First-principles data

Ba$_{4}$N$_{2}$FCl (R-3m, No. 166); DFT-LDA; volume: 23.6 Å³/atom
MgSc$_{2}$SiO$_{6}$ (R-3, No. 148); SCAN+rVV10; volume: 9.7 Å³/atom
Mg2PbSiSb4 (I-4); HSE06 hybrid DFT; volume: 33.0 Å³/atom
CsYSeTe (R3m, No. 160); optB88-vdW; volume: 35.6 Å³/atom
Ni3PdIn4 (Im-3m); HSE12; volume: 15.7 Å³/atom
Zn$_{3}$Ga (R-3m, No. 166); DFT (PBEsol); volume: 15.0 Å³/atom
Mg$_{2}$SbN (R-3m, No. 166); HSE06 hybrid DFT; volume: 16.6 Å³/atom
SrCaLa$_{2}$Cu (P4/mmm, No. 123); SG4; volume: 37.2 Å³/atom
InGa$_{3}$P$_{2}$As$_{2}$ (R3m, No. 160); HISS; volume: 22.5 Å³/atom
Li$_{2}$CsI$_{3}$ (P-4m2, No. 115), under 4 GPa pressure; DFT (PBEsol); volume: 30.4 Å³/atom
Cu$_{2}$HfP$_{2}$ (P-3m1, No. 164), under 4 GPa pressure; HSE06 hybrid DFT; volume: 15.0 Å³/atom
MgSn$_{2}$O$_{5}$ (Cmcm, No. 63); r2SCAN meta-GGA; volume: 13.0 Å³/atom
Hf$_{3}$ZrV$_{2}$N$_{6}$ (P-6m2, No. 187); rVV10; volume: 11.1 Å³/atom
Ti$_{2}$AgB$_{2}$ (Cmmm, No. 65); PET-OMAD-S (machine-learned potential); volume: 11.7 Å³/atom
Li$_{2}$GeO$_{3}$ (Cc, No. 9); rigid-ion Morse (force field); volume: 10.9 Å³/atom; vs expt.: Li2GeO3 (Cmc21): volume 10.66 Å³/atom (diffraction)
AlIn$_{3}$NP$_{3}$ (Cm, No. 8); PBE0; volume: 21.2 Å³/atom
SrPb$_{3}$S$_{4}$ (R-3m, No. 166), +1% [1-100] uniaxial strain; r2SCAN meta-GGA; volume: 27.1 Å³/atom
GaAlAsSb (Pmm2, No. 25), biaxially strained by -1.6% in the (001) plane; SG4; volume: 25.2 Å³/atom
SrCa$_{3}$SiGeO$_{8}$ (C2, No. 5); HISS; volume: 13.9 Å³/atom
CdHg$_{4}$Se$_{4}$Te (I-4m2, No. 119); DFT-LDA; volume: 29.1 Å³/atom
ZrTaSi (I4/mmm, No. 139); HSE06 hybrid DFT; volume: 18.1 Å³/atom
Fr$_{2}$WOCl$_{5}$ (I4mm, No. 107), under 8 GPa pressure; r²SCAN+SOC; volume: 23.7 Å³/atom
Al$_{7}$NAs$_{6}$ (R3m, No. 160); PET-OMat-S (machine-learned potential); volume: 21.6 Å³/atom
LiSn2I5 (C2); r2SCAN meta-GGA; volume: 40.1 Å³/atom